- GaAlN2 (P4/mmm), -2% uniaxial strain along [001]: PBEsol volume 8.8 Å³ per atom
- MgGeN2 (R-3m, No. 166), ε_[0001] = -0.8%, uniaxial: PET-OMAD-S (machine-learned potential) volume 9.4 Å³ per atom
- rhombohedral NbKO3: LAK volume 13.4 Å³ per atom [experiment: NbKO3 (P4mm): volume = 12.98 Å³/atom (diffraction)]
- CdBe3Te4 (P-43m, No. 215): LDA volume 24.2 Å³ per atom
- ordered Mg0.75Zn0.25O (Pm-3m, No. 221), ε_biax = -2% in the (001) plane: r2SCAN volume 9.1 Å³ per atom
- V (Im-3m, No. 229): PBEsol volume 13.0 Å³ per atom [experiment: volume = 13.86 Å³/atom (diffraction)]
- rock-salt BaTe (Fm-3m), -1.5% uniaxial strain along [110]: PBEsol volume 41.7 Å³ per atom [experiment: unstrained BaTe (Fm-3m): volume = 42.62 Å³/atom (diffraction)]
- rutile GeO2 (P42/mnm), +1% biaxial strain in the (001) plane: rigid-ion Morse (force field) volume 9.5 Å³ per atom [experiment: unstrained GeO2 (P42/mnm): volume = 9.20 Å³/atom (diffraction)]
- NaI (Fm-3m), at 0.5 GPa: PBEsol volume 31.8 Å³ per atom [experiment: NaI (Fm-3m) at ambient pressure: volume = 33.90 Å³/atom (diffraction)]
- MoTa3 (P4/mmm, No. 123): AM05 volume 17.0 Å³ per atom
- ordered AlSe0.5S0.5 (R3m, No. 160): LDA volume 22.3 Å³ per atom
- Cu3Ni (P-6m2, No. 187): PET-OMat-S (machine-learned potential) volume 11.5 Å³ per atom
- TaZrSi2 (P4/mmm, No. 123): PBEsol volume 17.7 Å³ per atom
- ZB GaAs, ε_[110] = -1%, uniaxial: PBEsol volume 22.6 Å³ per atom [experiment: unstrained GaAs (F-43m): volume = 22.59 Å³/atom (diffraction)]
- ordered Hf0.5Zr0.5NbN2 (P-6m2, No. 187): r2SCAN volume 11.2 Å³ per atom
- B2 AgY: LDA volume 22.1 Å³ per atom [experiment: volume = 23.52 Å³/atom (diffraction)]
- NbP2 (C2/m): rev-vdW-DF2 volume 16.1 Å³ per atom
- In (R-3m, No. 166): PET-OMAD-S (machine-learned potential) volume 31.9 Å³ per atom [experiment: In (I4/mmm): volume = 25.49 Å³/atom (diffraction)]
- matlockite-type BaFCl, pressure: 6 GPa: PBEsol volume 20.6 Å³ per atom [experiment: BaFCl (P4/nmm) at ambient pressure: volume = 23.25 Å³/atom (diffraction)]
- half-Heusler SnCuMg: LDA volume 18.7 Å³ per atom [experiment: volume = 20.09 Å³/atom (diffraction)]
- GaCaO (P4/nmm, No. 129): PBEsol volume 16.1 Å³ per atom
- TaWCSi (P3m1, No. 156): PET-MAD-S 1.6 (machine-learned potential) volume 13.1 Å³ per atom
- antifluorite Li2Se (Fm-3m): LDA volume 17.0 Å³ per atom [experiment: volume = 18.05 Å³/atom (diffraction)]
- zinc-blende Sn0.5Ge0.5, ε_biax = -1.5% in the (001) plane: PBEsol volume 28.0 Å³ per atom
- wurtzite AlN (P63mc), +1.5% uniaxial strain along [11-20]: PET-MAD-S 1.6 (machine-learned potential) volume 10.5 Å³ per atom [experiment: unstrained AlN (P63mc): volume = 10.43 Å³/atom (diffraction)]
- Ga4Sr (I4/mmm, No. 139): r2SCAN volume 20.9 Å³ per atom [experiment: volume = 21.19 Å³/atom (diffraction)]
- BeZnS2 (P3m1), -2% uniaxial strain along [0001]: LDA volume 16.0 Å³ per atom
- Rb6TeSe2 (Immm, No. 71): PBEsol volume 44.5 Å³ per atom
- SnGaBaH (P3m1, No. 156): PBEsol volume 23.1 Å³ per atom
- B2 GaNi (Pm-3m, No. 221): r2SCAN volume 11.9 Å³ per atom [experiment: volume = 12.09 Å³/atom (diffraction)]
- Li2KSb (Fm-3m, No. 225): PBEsol volume 22.6 Å³ per atom
- TaReMoP3 (P-6): PET-OMAD-S (machine-learned potential) volume 14.4 Å³ per atom